First-principles data

Compound; Symmetry; System; Functional; Remark; Calculated smallest valence-to-conduction band gap at the same k-point [eV]; experiment
CdIn2SnO6; R3; -; DFT-LDA; -; 1.028; -
AgTaF6; R-3m; -; TASK; -; 5.137; -
Cu2GaScS4 (copper gallium scandium sulfide); #121; -; HSE; -; 2.433; -
SSe5TiZr2; #8; under 2 GPa pressure; r²SCAN+D3(BJ)-ATM; doubtful: the gap is so narrow that the bands may be crossed or inverted; 0.355; -
spinel ZnGa2O4; Fd-3m; -1% uniaxial strain along [111]; DFT-LDA; -; 2.669; -
ZnGaAsS; R3m; +0.75% biaxial strain in the (0001) plane; DD-RSH-CAM; -; 2.029; -
AlAs2Ga2P; #119; under 1 GPa pressure; SCAN+rVV10; -; 1.731; -
HfS3 (hafnium sulfide); #11; +1% [100] uniaxial strain; DD-RSH-CAM; -; 2.254; HfS3 (monoclinic ZrSe3-type, P21/m): smallest direct gap = 2.3 eV (nanostructure, UV-vis-NIR absorption)
Al3As6Ga4N; #160; -; r²SCAN0; -; 1.283; -
KSbTe2; R3m; -; HSE; -; 1.687; -
TaIrSi (tantalum iridium silicide); #216; biaxial ε∥ = -0.75%, (001) plane; GW (G₀W₀@HSE06); -; 2.057; -
BaLa2SnO6 (barium lanthanum tin oxide); #146; +3% [0001] uniaxial strain, lateral dimensions fixed; HSE; -; 4.861; -
ScAuS2 (scandium gold sulfide); #156; -; r²SCAN; -; 1.558; -
NaLuRuH6 (sodium lutetium ruthenium hydride); #216; -; GGA-PBEsol; -; 2.569; -
tetragonal NbO4Y; #88; -; HSE; -; 5.641; NbO4Y (C2/c): optical gap = 4.1 eV (absorbance spectrum)
MgSeTeZn; #160; -; PBEsol+D3; -; 1.476; -
Cs2I2KNaO; #71; -; vdW-DF-cx; -; 1.629; -
HgZnS2; Pna21; -; DD-r²SCANH; -; 1.975; -
Mg2Se3Sn2Te; #8; biaxial ε∥ = -2%, (100) plane; CAM-B3LYP; -; 3.067; -
Sc2InAlN4 (scandium indium aluminum nitride); #156; -; GGA-PBEsol; -; 1.805; -
C2LiLuO6; #148; +2.4% [0001] uniaxial strain; CAM-B3LYP; -; 10.49; -
HfZrPtSe6 (hafnium zirconium platinum selenide); #8; -; evGW0@r²SCAN; -; 1.413; -
AlBN2; P-4m2; at 6 GPa; vdW-DF; -; 3.513; -
CsTlCaBrI3; Imm2; -; r²SCAN; -; 3.769; -
Ge2O6Zr; #162; -; r²SCANh; -; 5.240; -
beta-PbO2; P42/mnm; +1.5% uniaxial strain along [100]; SOGGA; doubtful: the cells may differ in a second way, such as a distortion that only some of them made, so their differences needn't come from the stated change; 0.291; -
tungstenite (S2W); #194; biaxial ε∥ = +1.5%, (0001) plane; vdW-DF3-opt2; -; 1.610; unstrained S2W (P63/mmc): smallest direct gap = 1.98 eV (300 K, A exciton transition energy, exciton binding not added)
argutite (GeO2); -; +1.5% [001]/[110] shear strain; r²SCAN; -; 2.512; unstrained GeO2 (rutile, P42/mnm): band gap = 4.68 eV (10 K, optical absorption)
CaTlSbI4Br2; C2; -; DFT-LDA; -; 2.357; -
ZnSe (zinc selenide); #160; biaxial ε∥ = +2%, (0001) plane; GGA-PBEsol; -; 1.088; unstrained ZnSe (cubic, F-43m): band gap = 2.8 eV
Ga2S3Sb2Se2Te; #1; in the Ga2Al2TeS3Se2 lattice; GW (G₀W₀@r²SCAN); -; 1.024; -
PbBr3 (lead bromide); #12; +2.25% [100]/[010] shear strain; HSE; -; 2.890; -